First-principles data

With revPBE, we obtain for ZrMoO5 (Pm) (-1% biaxial strain in the (010) plane) a theoretical direct band gap of 1.069 eV.
Calculations on cubic perovskite PbHfO₃ with GGA-PBEsol yield an average volume per atom of 13.8 Å³/atom. Experimentally, PbHfO3 (Pbam) has a volume of 13.97 Å³/atom (diffraction).